When LaAuSi (space group P-6m2) is calculated with HSE06, the calculated E_gap is 0.0 eV.
When Na4ReO5 (space group P-1) is calculated with HSE06, the calculated E_gap is 1.7 eV.
When C8H6Cl2Cu2N4 (space group P2_1/c) is calculated with HSE06, the calculated E_gap is 1.7 eV.
We ran HSE06 on beryllium oxide (space group I4/m) and found that its calculated E_gap is 8.4 eV. As measured, BeO (wurtzite, P63mc) has a band gap of 10.6 eV.
We ran HSE06 on PbHg4F10 (space group I4/m) and found that its calculated E_gap is 2.9 eV.
When C18H14OS2 (space group P-1) is calculated with HSE06, the calculated E_gap is 3.2 eV.
We ran HSE06 on KMn(SO4)2 (space group C2/m) and found that its calculated E_gap is 3.0 eV.
We ran HSE06 on C16H17BrO4 (space group P2_1) and found that its calculated E_gap is 4.4 eV.
When K2PbMgO4 (space group P2/m) is calculated with HSE06, the calculated E_gap is 2.8 eV.
We ran HSE06 on C20H20Br4O8 (space group P-1) and found that its calculated E_gap is 2.2 eV.
We ran r2SCAN+U on Rb2ScV3F12 (space group R-3m) and found that its calculated E_gap is 0.0 eV.
When AgCuHfSe3 (space group Cmcm) is calculated with HSE06, the calculated E_gap is 1.0 eV.
When Tl2ZnPu3O12 (space group C2/m) is calculated with HSE06, the calculated E_gap is 2.5 eV.
We ran r2SCAN on Pd3Si (space group I-4) and found that its calculated E_gap is 0.0 eV.
We ran HSE06 on CaY2Te3 (space group Immm) and found that its calculated E_gap is 0.0 eV.
When Ba2ThS4 (space group Pbam) is calculated with HSE06, the calculated E_gap is 3.4 eV.
When ZnPtTaO6 (space group P42nm) is calculated with HSE06, the calculated E_gap is 0.1 eV.
We ran HSE06 on C7H8O9PbS (space group P-1) and found that its calculated E_gap is 4.3 eV.
We ran HSE06 on MnTaNbO6 (space group P4_2nm) and found that its calculated E_gap is 2.8 eV.
We ran HSE06 on LiCl·H2O (space group Cmcm) and found that its calculated E_gap is 6.9 eV.
We ran HSE06 on C18H14N4 (space group P-1) and found that its calculated E_gap is 3.7 eV.
We ran HSE06 on Ag4MnTe4 (space group I-42m) and found that its calculated E_gap is 0.0 eV.
When K2PdC2 (space group P-3m1) is calculated with HSE06, the calculated E_gap is 2.3 eV. In experiments on it, the optical gap is 2.55 eV (at the absorption edge's inflection point, at an unstated temperature, by diffuse reflectance, on a powder).
We ran r2SCAN on Sc2Fe5ZnB2 (space group P4/mbm) and found that its calculated E_gap is 0.0 eV.